Calculated properties

Compound & Symmetry & Theory & Result & measured \\
\hline
chalcopyrite CuGaSe2 & I-42d & DFT (r2SCAN) & computed least direct gap 0.57 eV & band gap = 1.7 eV (chalcopyrite) \\
SrSnTeO6 & P312 & DFT (r2SCAN) & computed least direct gap 3.64 eV & - \\
Tl6WO12 & R-3 & hybrid DFT (HSE06) & computed least direct gap 1.41 eV; computed band gap with spin-orbit coupling 1.40 eV & - \\
orthorhombic In2Ba3N4 & Pnna & hybrid DFT (HSE06) & computed least direct gap 2.15 eV; computed band gap with spin-orbit coupling 2.07 eV; density 6.31 g/cm³; energy above competing phases 239 meV/atom & - \\
Sr2InTaO6 & I4/m & hybrid DFT (HSE06) & computed least direct gap 5.92 eV & Sr2InTaO6 (P21/c): band gap = 3.84 eV (powder, diffuse reflectance) \\
monoclinic SiTeS & P21/c & hybrid DFT (HSE06) & computed least direct gap 3.01 eV; density 3.05 g/cm³; energy above competing phases 28 meV/atom & - \\
Tl4MgI6 & Im-3m & hybrid DFT (HSE06) & computed least direct gap 3.00 eV; computed band gap with spin-orbit coupling 2.46 eV & - \\
orthorhombic Ta3Ti5Sr3LiO21 & Cmc21 & DFT (r2SCAN) & computed least direct gap 2.90 eV & - \\